rhombohedral Pd3Si2 [R-3m, rhombohedral], (0001) biaxial strain, ε = +1.2%; MACE-MPA-0 (machine-learned potential); cell volume per atom: 15.1 Å3/atom
cubic GeO2 (germanium dioxide) [Pa-3, cubic]; r2SCAN; cell volume per atom: 8.6 Å3/atom [expt.: GeO2 (P42/mnm): volume 9.26 Å³/atom (diffraction)]
tetragonal TaTiCrRu [P4mm, tetragonal]; LDA; N(E) within ~0.2 eV of E_F: 0.815 states/eV per atom; ⟨v_F⟩: 3.391 10⁵ m/s; maximum site-projected spin moment: 0.068 Bohr magnetons
K2CaCdSb2 [P-4m2]; HISS; computed VBM–CBM gap: 1.50 eV
rhombohedral SrCaAsCl [R3m, rhombohedral]; PBEsol; E_form: -1.68 eV/atom
rhombohedral AuRhS2 [R-3m, rhombohedral]; optB88-vdW; E_form: -0.56 eV/atom
cubic Ba2VSbO6 [Fm-3m, cubic]; LDA+U; total magnetic moment per atom: 0.20 Bohr magnetons per atom
cubic SrPdF6 [Fm-3m, cubic]; LDA; static ε_r: 4.0
rhombohedral Au2CuSn [R3m, rhombohedral]; HSE06; Debye temperature from elastic wave velocities: 107.3 K
tetragonal Sc3RuPt2 [P4/mmm, tetragonal]; PET-OMat-S (machine-learned potential); compression modulus: 137 GPa
tetragonal Al2SSe2 [I4_1md, tetragonal]; PBEsol; stiffness matrix element C33: 44.82 GPa; stiffness matrix element C44: 17.48 GPa; largest normal-mode wavenumber at the simulation cell's Brillouin-zone center: 496.5 cm-1; ν (Hill average): 0.302; longitudinal sound speed in the polycrystalline material: 3.839 km s⁻¹; speed of sound (shear waves, polycrystal): 2.044 km s⁻¹
tetragonal La2PdZnAs2O2 [P-4m2, tetragonal], +1.6% [100] uniaxial strain; r2SCAN; cell volume per atom: 18.9 Å3/atom